Computed values

1. monoclinic WO3 (P2_1/c, No. 14): r2SCAN (remark: without LO-TO splitting) highest phonon wavenumber at q = 0 (without LO–TO splitting) 1075 cm^-1
2. BaYZrN3 (C2/c, No. 15): HSEsol (remark: without LO-TO splitting) highest phonon wavenumber at q = 0 (without LO–TO splitting) 739 cm^-1
3. Zr3TiNb4O12N4 (Cm): HSE06 (remark: without LO-TO splitting) highest phonon wavenumber at q = 0 (without LO–TO splitting) 918 cm^-1
4. Cd3ZnSe4 (P-43m, No. 215): HSEsol (remark: without LO-TO splitting) highest phonon wavenumber at q = 0 (without LO–TO splitting) 199 cm^-1
5. AgThNSe (P4/nmm, No. 129): HSE06 (remark: without LO-TO splitting) highest phonon wavenumber at q = 0 (without LO–TO splitting) 554 cm^-1
6. Fe2TiO5 (P-1, No. 2): r2SCAN+U (remark: without LO-TO splitting) highest phonon wavenumber at q = 0 (without LO–TO splitting) 784 cm^-1
7. Mg3Te2Se (Cc, No. 9): HSEsol (remark: without LO-TO splitting) highest phonon wavenumber at q = 0 (without LO–TO splitting) 293 cm^-1
8. BaLa2O4 (Fd-3m, No. 227): r2SCAN (remark: without LO-TO splitting) highest phonon wavenumber at q = 0 (without LO–TO splitting) 488 cm^-1
9. NiV2O6 (P2_1/c, No. 14): r2SCAN (remark: without LO-TO splitting) highest phonon wavenumber at q = 0 (without LO–TO splitting) 892 cm^-1
10. Gd2Si2O7 (P-1): r2SCAN (remark: without LO-TO splitting) highest phonon wavenumber at q = 0 (without LO–TO splitting) 1026 cm^-1
11. MoO3 (P6_3, No. 173): HSE06 (remark: without LO-TO splitting) highest phonon wavenumber at q = 0 (without LO–TO splitting) 1027 cm^-1 [measured: MoO3 (alpha, orthorhombic layered, Pnma): highest zone-centre phonon = 992 cm⁻¹ (300 K, micro-Raman)]
12. Cu2ZnSiTe2S2 (C2): r2SCANh (remark: without LO-TO splitting) highest phonon wavenumber at q = 0 (without LO–TO splitting) 473 cm^-1
13. NaI (P63/mmc): r2SCAN (remark: without LO-TO splitting) highest phonon wavenumber at q = 0 (without LO–TO splitting) 137 cm^-1 [measured: NaI (Fm-3m): highest zone-centre phonon = 115 cm⁻¹ (film, far-infrared transmission)]
14. YAgO2 (R-3m): r2SCANh (remark: without LO-TO splitting) highest phonon wavenumber at q = 0 (without LO–TO splitting) 616 cm^-1
15. Gd5Ti2TaO14 (P1): r2SCAN (remark: without LO-TO splitting) highest phonon wavenumber at q = 0 (without LO–TO splitting) 824 cm^-1
16. BaAgTiTaO6 (F-43m, No. 216): HSE06 (remark: without LO-TO splitting) highest phonon wavenumber at q = 0 (without LO–TO splitting) 872 cm^-1
17. Li2Sn2Te3 (R-3m, No. 166): HSE06+D3 (remark: without LO-TO splitting) highest phonon wavenumber at q = 0 (without LO–TO splitting) 319 cm^-1
18. CsRb2Hf3Ge3TaO16 (Cmc2_1, No. 36): r2SCANh (remark: without LO-TO splitting) highest phonon wavenumber at q = 0 (without LO–TO splitting) 897 cm^-1
19. LuCuO3 (Pnma, No. 62): r2SCAN+U (remark: without LO-TO splitting) highest phonon wavenumber at q = 0 (without LO–TO splitting) 575 cm^-1
20. CPN3 (I2_12_12_1, No. 24): HSE06 (remark: without LO-TO splitting) highest phonon wavenumber at q = 0 (without LO–TO splitting) 2301 cm^-1
21. Sb4B2O9 (P2_1, No. 4): HSE06 (remark: without LO-TO splitting) highest phonon wavenumber at q = 0 (without LO–TO splitting) 1482 cm^-1
22. BeS2 (Pa-3, No. 205): HSE06 (remark: without LO-TO splitting) highest phonon wavenumber at q = 0 (without LO–TO splitting) 542 cm^-1
23. Tl2BaO4 (I4/m, No. 87): r2SCANh (remark: without LO-TO splitting) highest phonon wavenumber at q = 0 (without LO–TO splitting) 636 cm^-1
24. TlTaO3 (Pm-3m, No. 221): r2SCANh (remark: without LO-TO splitting) highest phonon wavenumber at q = 0 (without LO–TO splitting) 439 cm^-1
25. Pb2Y3SbTe8 (C2/m, No. 12): r2SCAN+rVV10 (remark: without LO-TO splitting) highest phonon wavenumber at q = 0 (without LO–TO splitting) 175 cm^-1
26. Ba2Hg(BO3)2 (Pbca, No. 61): r2SCAN0 (remark: without LO-TO splitting) highest phonon wavenumber at q = 0 (without LO–TO splitting) 1438 cm^-1
27. Y2Ti3O9 (P2_12_12_1, No. 19): r2SCAN (remark: without LO-TO splitting) highest phonon wavenumber at q = 0 (without LO–TO splitting) 870 cm^-1
28. HgZn3Si4As8 (P-4, No. 81): r2SCANh (remark: without LO-TO splitting) highest phonon wavenumber at q = 0 (without LO–TO splitting) 422 cm^-1
29. CaBeB2O5 (C2): r2SCAN (remark: without LO-TO splitting) highest phonon wavenumber at q = 0 (without LO–TO splitting) 1428 cm^-1
30. GdTiMoO6 (P2_1/c, No. 14): r2SCAN+U (remark: without LO-TO splitting) highest phonon wavenumber at q = 0 (without LO–TO splitting) 840 cm^-1
31. Ag3AsS4 (Pmn2_1, No. 31): r2SCANh (remark: without LO-TO splitting) highest phonon wavenumber at q = 0 (without LO–TO splitting) 403 cm^-1
32. HgBe3Te4 (C2, No. 5): HSEsol (remark: without LO-TO splitting) highest phonon wavenumber at q = 0 (without LO–TO splitting) 507 cm^-1